With r2SCAN+rVV10, we obtain for Ag₅RbTe₃ (space group P4/mmm, No. 123) a formation energy of -0.3 eV per atom. In the lab, Li3AsO4 (Pmn21) shows a formation enthalpy of -1702 kJ/mol (298 K, Barin's thermochemical tables). With PBE, we obtain for Li3AsO4 (space group I-42m) a formation energy of -1.9 eV per atom. With HSE06, we obtain for NaClO₄ (space group I4₁/a, No. 88) a calculated band gap of 7.5 eV. Experimentally, AlBa3S4Cl (Pnma) has a volume of 27.31 Å³/atom (296 K, diffraction). With PBE, we obtain for AlBa₃S₄Cl (space group I4/mcm, No. 140) a volume of 27 Å³ per atom. Experiment gives BiAgSe2 (P-3m1) a band gap of 0.6 eV (at an unstated temperature). With HSE06, we obtain for rhombohedral BiAgSe₂ (space group R-3m, No. 166) a calculated band gap of 0.7 eV. Calculations on MnSbClF4 (space group P-1) with r2SCAN+rVV10 yield a magnetic moment of 0.0 μB per atom. With r2SCAN+U, we obtain for VAgF₇ (space group Cmcm, No. 63) a magnetic moment of 0.0 μB per atom. With r2SCAN, we obtain for SnRhEr (space group P-62m, No. 189) (remark: 4f moments left out) a magnetic moment of 0.0 μB per atom.